Computed values

Task: estimate the HSEsol result for the ZnBeSe2(010) surface [Pmn21] (7.6 Å film).
Answer: CBM depth below vacuum 2.75 eV

Q: What does HISS+SOC give for Sb2SeTe2 [P-1]?
A: The calculated VBM–CBM gap is 0.17 eV.
In the lab, Sb2SeTe2 (alloy, R-3m) shows a band gap of 0.42 eV (98 K, FTIR).

Task: estimate the r²SCAN result for Zn2Mg2Sr [I4/mmm].
Answer: cell volume per atom 24.0 A^3/atom

Task: estimate the r²SCAN result for a (100) film of Ba3Pd7In2 (about 14 Å thick (on the ordered crystal's own axes), with Ga for the outermost In) (remark: doubtful: a label or description may not fit the structure that was computed).
Answer: DOS near E_F (about ±0.2 eV) 0.439 states/eV per atom

Q: What does r²SCAN+rVV10 give for the Sn3La4Sr2O2(101) surface [I4/mmm] (4.8 Å film)?
A: The work function φ is 2.29 eV.

Q: What does vdW-DF2 give for the Pd6BBi2(111) surface [Fm-3m] (4.8 Å film) (remark: doubtful: it includes the strain energy of another functional's geometry)?
A: The surface formation energy is 0.48 J/m^2.

Q: What does r²SCAN give for CuS2 [Pa-3]?
A: The DOS near E_F (about ±0.4 eV) is 0.486 states/eV per atom.

Q: What does HSEsol give for Pd2Rh7Ni [C2] (remark: doubtful: the cells may be in different spin or electronic states, so their differences needn't come from the stated change)?
A: The mixing enthalpy with respect to Immm Rh4Pd and Immm Ni4Pd is -27.93 meV/atom.

Q: What does r²SCAN give for the neutral point defect V_Zr in ZrHfN2O [I4mm] (25-atom cell, from the pure elements)?
A: The formation energy E_f is 14.36 eV.

Q: What does HSE06 give for wurtzite GaP [P63mc]?
A: The calculated max. energy gap near E_F is 2.184 eV and the calculated energy gap between occupied and unoccupied states is 2.184 eV.
Measurements on GaP (P63mc) find a band gap of 2.19 eV (nanostructure, film, 10 K, photoluminescence excitation).

Task: estimate the PBEsol result for the point defect Bi_Ge (site 2 of 3) in IrGe4 [P3121] (1 in 24).
Answer: DOS near E_F (about ±0.4 eV) 0.228 states/eV per atom

Task: estimate the r²SCAN result for the point defect Co_Pt (11-fold site) in Pt5MnP [P4/mmm] (1 in 20).
Answer: DOS near E_F (about ±0.4 eV) 0.382 states/eV per atom, spin polarisation near the Fermi level 14.68 %, net magnetic moment of the simulation cell (spin only) 20.7 μ_B and largest on-site spin moment 4.290 μ_B